{"formula": "B4N2PAs", "sg": "R3m, No. 160", "case": "+2.4% axial strain in the [11-20] direction", "xc": "r2SCAN", "mean atomic volume [A^3/atom]": 9.4}
{"formula": "chalcopyrite CuBSe2", "case": "-4.5% axial strain in the [001] direction", "xc": "CAM-B3LYP", "mean atomic volume [A^3/atom]": 17.0}
{"formula": "LaInSc2Te2", "sg": "P4mm, No. 99", "xc": "PBEsol", "mean atomic volume [A^3/atom]": 26.6}
{"formula": "CaPdAl", "sg": "P4/nmm, No. 129", "xc": "r²SCAN+SOC", "mean atomic volume [A^3/atom]": 21.4}
{"formula": "HfSnS2Se2", "sg": "P-3m1, No. 164", "case": "(0001) plane strained biaxially by -1.5%", "xc": "PET-MAD-S 1.6+D3(BJ) (machine-learned potential)", "mean atomic volume [A^3/atom]": 23.5}
{"formula": "NbW2VC4", "sg": "Cmm2, No. 35", "xc": "PBEsol", "mean atomic volume [A^3/atom]": 10.3}
{"formula": "GeSiC2", "sg": "R3m, No. 160", "xc": "SOGGA11", "mean atomic volume [A^3/atom]": 11.5}
{"formula": "distrontium cuprate", "sg": "Immm, No. 71", "case": "(001) plane strained biaxially by +2.4%", "experiment": "unstrained Sr2CuO3 (Immm): volume = 14.54 Å³/atom (diffraction)", "xc": "HSE06", "mean atomic volume [A^3/atom]": 15.0}
{"formula": "Mo3AlGa2Sb3", "sg": "Fmm2, No. 42", "xc": "r²SCAN+SOC", "mean atomic volume [A^3/atom]": 17.2}
{"formula": "V5Si", "sg": "Cmmm, No. 65", "case": "P = 1.5 GPa", "xc": "PBEsol", "mean atomic volume [A^3/atom]": 12.7}
{"formula": "RbKNaP", "sg": "F-43m, No. 216", "xc": "SCAN+rVV10", "mean atomic volume [A^3/atom]": 27.5}
{"formula": "strontium stannate", "sg": "R-3c, No. 167", "experiment": "SrSnO3 (Pnma): volume = 13.13 Å³/atom (diffraction)", "xc": "r2SCAN", "mean atomic volume [A^3/atom]": 13.3}